cubic GaSb by Boltzmann equation in r²SCAN → Wigner coherence term as a fraction of the total lattice thermal conductivity at room temperature (r2SCAN, Boltzmann transport) 0.44 %, lattice thermal conductivity anisotropy ratio κ$_{max}$/κ$_{min}$ at room temperature (BTE, r2SCAN) 1.00, κ$_{lat}$ along the lowest-conductivity axis (T = 300 K, BTE, r²SCAN) 37.98 W m-1 K-1, average relative linewidth ⟨Γ/ω⟩ at room temperature from the r2SCAN phonon Boltzmann equation 0.49 %, orientationally averaged κ$_{lat}$ at room temperature from r2SCAN 37.98 W m-1 K-1 [experiment: thermal conductivity = 40 W/(m K) (300 K)]